DFT results

MoZnAl2 (space group I-4m2) by PET-OMat-S (machine-learned potential) → formation energy from the elements -0.24 eV/atom
O2Pt (space group P63mc, hexagonal), biaxial ε_∥ = +2%, (0001) plane by HSE06+D3(BJ) → calculated band gap E_g 2.69 eV [experiment: O2Pt (P-3m1): band gap 1.8 eV (nanostructure, quoted from Jin et al.)]